Within HSE06, 1T-SnSe2 (P-3m1) is found to have a volume per atom of 29.9 Å³ per atom. When SnSe2 (P-3m1) is measured, the volume is 25.73 Å³/atom (diffraction).
Within r2SCANh, 3C-SiC is found to have a volume per atom of 10.3 Å³ per atom. In the lab, SiC (F-43m) shows a volume of 10.35 Å³/atom (diffraction).
Cu2CoSnS4 (I-42m) was studied in LDA, where its volume per atom equals 17.9 Å³ per atom. Measurements on it find a volume of 19.63 Å³/atom (diffraction).
Within r2SCAN+rVV10, TbB2 (P6/mmm) is found to have a volume per atom of 12.2 Å³ per atom. As measured, it has a volume of 12.20 Å³/atom (diffraction).
Na2SO3 (P-3) was studied in RPBE, where its volume per atom equals 14.8 Å³ per atom. Experiment gives it a volume of 13.10 Å³/atom (diffraction).
Cs3Bi2I6Cl3 (P-3m1) was studied in optB88-vdW, where its volume per atom equals 42.2 Å³ per atom.
hexagonal Laves phase LaOs2 was studied in PET-OMat (a learned potential that was trained on PBE), at its own relaxed structure and not DFT's, where its volume per atom equals 19.5 Å³ per atom. Experiment gives LaOs2 (Fd-3m) a volume of 19.29 Å³/atom (diffraction).
Within r2SCANh, AsI3 (R-3) is found to have a volume per atom of 43.5 Å³ per atom. When AsI3 (R-3) is measured, the volume is 40.19 Å³/atom (diffraction).